Cs2CdZnBi2 (Ibam) by r²SCAN+rVV10 → net magnetization 0.00 μB/atom
Na2Sr2CaSnO6 (Fddd) by r2SCAN → D_calc 4.71 g/cm³, formation energy ΔE_cp relative to the most competing phases 78 meV atom⁻¹, cohesive energy E_c 4.76 eV atom⁻¹
Hf5Sn2B8 (P-3m1) by r2SCAN → D_calc 10.83 g/cm³, cohesive energy E_c 6.72 eV atom⁻¹, density of states at the Fermi energy 0.14 per eV per atom
TlFe(BO3)(NO3) (R3) by r²SCAN+U+rVV10 → heat of formation -1.33 eV atom⁻¹
Ba12PbZn12ZrS28 (I4/m) by HSEsol → heat of formation -1.58 eV atom⁻¹
sodium bismuthate(V) (NaBiO3) (P-31c) by r²SCAN+rVV10 → V/N 14.3 Å³ per atom [observed: NaBiO3 (R-3): volume = 14.30 Å³/atom (diffraction)]
Ti2CoAl3 (P-4m2) by r2SCAN → compression modulus 125 GPa
Cs2Rb3Na2Ag8V5O20 (I-42m) by r²SCAN+rVV10 → CBM effective mass 1.54 m₀
NbAsS2 (P-3m1) by r2SCAN → modulus of elasticity in shear 22 GPa, E 55 GPa
LuTa4Re3Os2 (R-3m) by r2SCAN → heat of formation -0.45 eV atom⁻¹
Ba16Ag15Sb15NH (Amm2) by HSEsol → heat of formation -0.88 eV atom⁻¹
CaNdAlO4 (Cmcm), (010) slab by the study of adsorption in HSE06 (starting from r²SCAN's structures) → HSE06 ΔE_ads(O) 2.50 eV, ΔE_ads(H2O) at the HSE06 level -0.90 eV, difference in adsorption energy (O minus H2O) at the HSE06 level 3.40 eV
CsSc6Te8 (P2/m) by r2SCAN (remark: the magnetic order is undecided) → net magnetization 0.00 μB/atom
KYHf2Te2O12 (P-3) by r2SCAN → calculated band gap 3.75 eV
Cs7Mo3O13 (P2_1/m) by r²SCAN+U → V/N 24.1 Å³ per atom
CaY(BO3)(CO3) (P2/c) by HSE06 → calculated band gap 6.49 eV